Simulation summary

KLiMgTe2 (P3m1) by HSE06 -> theoretical VBM–CBM gap 2.65 eV
orthorhombic Al2S2Se (Imm2) by HSE06 -> theoretical VBM–CBM gap 2.17 eV
tetragonal AlB4N5 (I-4m2), +2% uniaxial strain along [110] by evGW0@r²SCAN -> theoretical VBM–CBM gap 4.68 eV
rhombohedral Ni3Pt (R-3m), +3% shear strain between [1-100] and [0001] by HSE06 (remark: doubtful: the cell isn't fully relaxed) -> theoretical VBM–CBM gap 0.00 eV
2H-tungsten disulfide, +4.5% shear strain between [0001] and [1-100] by AK13 -> theoretical VBM–CBM gap 1.52 eV; vs measured: unstrained WS2 (P63/mmc): band gap = 1.35 eV (indirect)
cubic indium niobate (F-43m) by evGW@r²SCAN -> theoretical VBM–CBM gap 7.68 eV
orthorhombic Ag3Al2Ca (Cmmm) by HSE06 -> theoretical VBM–CBM gap 0.00 eV
triclinic AlSe2 (P-1) by GAM -> theoretical VBM–CBM gap 0.97 eV
hexagonal AlRhRu4 (P-6m2) by r2SCAN -> theoretical VBM–CBM gap 0.00 eV
monoclinic fluorosulfuryl azide (Cc), at 0.5 GPa by r²SCAN+D3(BJ) -> theoretical VBM–CBM gap 4.90 eV
hexagonal AsLi6P (P-6m2) by HSE12s -> theoretical VBM–CBM gap 1.16 eV
monoclinic Al2As2In2PSb (Pm) by AM05 -> theoretical VBM–CBM gap 0.59 eV
orthorhombic I4KRb3 (Cmmm), -3% biaxial strain in the (001) plane by r2SCAN -> theoretical VBM–CBM gap 4.48 eV
In4P2AsSb (P3m1), -3% biaxial strain in the (0001) plane, other dimensions held by HSE06 -> theoretical VBM–CBM gap 0.00 eV
orthorhombic CdMgSSe (Pmm2), -0.75% biaxial strain in the (001) plane by HSE06 -> theoretical VBM–CBM gap 1.63 eV
PtSeTe (P-3m1), -2.25% uniaxial strain along [1-100] by vdW-DF-cx -> theoretical VBM–CBM gap 0.00 eV
rhombohedral BiF6Rb3 (R3) by LDA -> theoretical VBM–CBM gap 4.74 eV
MoNb (Fd-3m), on the lattice of TaNb by HSE06 -> theoretical VBM–CBM gap 0.00 eV
cubic platinum pernitride (Pa-3) by HSE06 -> theoretical VBM–CBM gap 2.45 eV
orthorhombic C4CuN3 (Ima2), on the lattice of AgC4N3 by HSE06+D3 -> theoretical VBM–CBM gap 4.46 eV
rhombohedral AlCo3Ti2 (R-3m) by MS-B86bl -> theoretical VBM–CBM gap 0.00 eV
rhombohedral CdO6P3Tl (R3) by HSE06 -> theoretical VBM–CBM gap 4.42 eV
BaHfN2 (P4/nmm) by LDA -> theoretical VBM–CBM gap 1.02 eV; vs measured: band gap = 2.17 eV (polycrystal, optical absorption edge)
Hg3S2Se (R3m) by WC -> theoretical VBM–CBM gap 0.00 eV